Calculated properties

compound & symmetry & system & theory & mean atomic volume [Å3/atom] & experiment \\
\hline
Heusler LaAg2In & - & +1.5% biaxial strain in the (110) plane & PET-MAD-S 1.6 (machine-learned potential) & 24 & unstrained LaAg2In (Fm-3m): volume = 22.90 Å³/atom (diffraction) \\
Sn4S2SeTe & #6 & -1% biaxial strain in the (001) plane & LDA & 26 & - \\
wurtzite ZnTe & P63mc & at 6 GPa & WC & 26 & ZnTe (P63mc) at ambient pressure: volume = 27.59 Å³/atom (diffraction) \\
Co3Ni2Si10 & C2/m & -1% uniaxial strain along [100] & GFN1-xTB (tight binding) & 14 & - \\